First-principles data

## MnTe2 (P-3m1)
rVV10 results
remark: without LO-TO splitting
highest zone-center phonon: 219 cm⁻¹
experiment: MnTe2 (Pa-3): highest zone-centre phonon 183 cm⁻¹ (single crystal, polarised Raman scattering)

## LiI (P-3m1)
rVV10 results
remark: without LO-TO splitting
highest zone-center phonon: 290 cm⁻¹
experiment: LiI (Fm-3m): highest zone-centre phonon 144 cm⁻¹ (film, far-infrared transmission)

## NbHfC2 (R3m), using the TiNbC2 cell parameters
r2SCAN meta-GGA results
remark: without LO-TO splitting
highest zone-center phonon: 781 cm⁻¹

## Mn2N (P63/mmc), +2.4% isotropic strain within the (0001) plane
DFT (PBEsol) results
remark: without LO-TO splitting
highest zone-center phonon: 561 cm⁻¹

## SnCu3 (P63/mmc), -1.5% isotropic strain within the (11-20) plane
DFT (PBEsol) results
remark: without LO-TO splitting
highest zone-center phonon: 241 cm⁻¹

## AuGaSnS4 (I-4), on the lattice of AgGaSnS4
r2SCAN meta-GGA results
remark: without LO-TO splitting
highest zone-center phonon: 348 cm⁻¹

## Cs2SrMg2S4 (C2/m), +1.6% biaxial strain in the (001) plane, other dimensions held
DFT (PBEsol) results
remark: without LO-TO splitting
highest zone-center phonon: 376 cm⁻¹

## SnZr3O8 (P-43m)
PET-OMat-S (machine-learned potential) results
remark: without LO-TO splitting
highest zone-center phonon: 685 cm⁻¹

## Mg2Cd3SSe4 (Imm2)
PET-MAD-S 1.6 (machine-learned potential) results
remark: without LO-TO splitting
highest zone-center phonon: 311 cm⁻¹

## Mg3SnO4 (P-4m2)
HSE06 hybrid DFT results
remark: without LO-TO splitting
highest zone-center phonon: 625 cm⁻¹

## LaAuSe2 (C2/m), -3% biaxial strain in the (001) plane, other dimensions held
r2SCAN meta-GGA results
remark: without LO-TO splitting
highest zone-center phonon: 251 cm⁻¹

## PbCa2Cl6 (C2/m)
rVV10 results
remark: without LO-TO splitting
highest zone-center phonon: 230 cm⁻¹